| Formula | Space group | Method | Volume [Å³ per atom] | experiment |
|---|---|---|---|---|
| K2NiSb2 | Cmmm | r2SCAN meta-GGA | 30.1 | - |
| BaGeCl6 | P6_3/m | r²SCAN+rVV10 | 27.1 | - |
| PdPtI4 | C222_1 | HSE06+D3 | 30.5 | - |
| Na2MnCl4 | Pbam | r²SCAN+U | 22.6 | volume = 22.66 Å³/atom (diffraction) |